First-principles data

According to r²SCAN, BaBiBr (P4/nmm, No. 129) has an atomic volume of 35.8 Å³/atom. At the r2SCAN+rVV10 level, AgCl3Cs (I4/mmm, No. 139) shows an atomic volume of 26.9 Å³/atom. Experimentally, it has a volume of 28.23 Å³/atom (diffraction). According to r²SCAN, GeIrNa4 (P4/nmm, No. 129) has an atomic volume of 28.7 Å³/atom. At the optB86b-vdW level, Bi2ClF5 (Cm, No. 8) shows an atomic volume of 16.7 Å³/atom. At the r2SCAN+rVV10 level, As2K5Pd2 (Cmcm, No. 63) shows an atomic volume of 29.0 Å³/atom. At the r²SCAN level, Pd5Se6Tl2 (R-3m, No. 166) shows an atomic volume of 22.4 Å³/atom. At the r²SCAN level, Mg2N4NaTc (Pmn21, No. 31) shows an atomic volume of 13.5 Å³/atom. According to r2SCAN+rVV10, Bi3CaLa2 (Immm, No. 71) has an atomic volume of 35.7 Å³/atom. At the r²SCAN level, KNbO3 (C2/m, No. 12) shows an atomic volume of 15.8 Å³/atom. Experiment gives KNbO3 (P4mm) a volume of 12.98 Å³/atom (diffraction). At the r2SCAN+rVV10 level, AgS2Sb (C2/c, No. 15) shows an atomic volume of 21.7 Å³/atom. Experiment gives AgS2Sb (Cc) a volume of 23.17 Å³/atom (diffraction). According to r2SCAN+rVV10, AgCuLu2Te4 (P2/m, No. 10) has an atomic volume of 27.9 Å³/atom. According to r²SCAN, Ge2I6NaRb (R3, No. 146) has an atomic volume of 42.7 Å³/atom. At the r²SCAN level, PRhSc (P-62m, No. 189) shows an atomic volume of 15.1 Å³/atom. According to r2SCAN+rVV10, BMg3N3 (P63/mmc, No. 194) has an atomic volume of 12.3 Å³/atom. Experiment gives it a volume of 12.46 Å³/atom (diffraction). According to r²SCAN, BaS (P63/mmc, No. 194) has an atomic volume of 32.6 Å³/atom. When BaS (Fm-3m) is measured, the volume is 32.58 Å³/atom (diffraction). According to r²SCAN, Be2VN3 (Pna21) has an atomic volume of 8.7 Å³/atom. At the r2SCAN+rVV10 level, NaSr2MnH6 (Fm-3m) shows an atomic volume of 11.2 Å³/atom. At the r2SCAN+rVV10 level, Cu2SnTe3 (Imm2, No. 44) shows an atomic volume of 28.2 Å³/atom. According to r²SCAN, Li2CdSe2 (P3m1) has an atomic volume of 21.4 Å³/atom. According to r2SCAN+rVV10, Zr2CoIrBi2 (P-4m2) has an atomic volume of 20.9 Å³/atom. At the r²SCAN level, F2H2MgRb2 (I4/mmm, No. 139) shows an atomic volume of 16.5 Å³/atom. At the r²SCAN level, ZnAlAsSe (Pmm2) shows an atomic volume of 22.8 Å³/atom. At the r²SCAN level, AgNaO4W (P21, No. 4) shows an atomic volume of 15.3 Å³/atom. According to r2SCAN+rVV10, La2Cu2I (P63/mmc) has an atomic volume of 27.1 Å³/atom. According to r2SCAN+rVV10, Ba2O3Pb (P2, No. 3) has an atomic volume of 20.1 Å³/atom. According to r²SCAN, O3ScTb (Pnma, No. 62) has an atomic volume of 12.3 Å³/atom. When it is measured, the volume is 12.39 Å³/atom (diffraction). According to r²SCAN, BaP2Tc4 (Cmmm, No. 65) has an atomic volume of 18.7 Å³/atom. According to r2SCAN+U, CrO4V (Cmmm, No. 65) has an atomic volume of 9.7 Å³/atom. In the lab, CrO4V (Cmcm) shows a volume of 11.38 Å³/atom (diffraction). At the r²SCAN level, B8RuU2W (Amm2, No. 38) (spin polarisation off) shows an atomic volume of 10.2 Å³/atom. At the rev-vdW-DF2 level, CCl3I (R3m, No. 160) shows an atomic volume of 30.9 Å³/atom. At the optB86b-vdW level, INbSe (F-43m, No. 216) shows an atomic volume of 26.2 Å³/atom. In the lab, INbSe (F-43m) shows a volume of 26.11 Å³/atom (diffraction). According to r2SCAN+rVV10, CaF3Na (R3c, No. 161) has an atomic volume of 14.3 Å³/atom.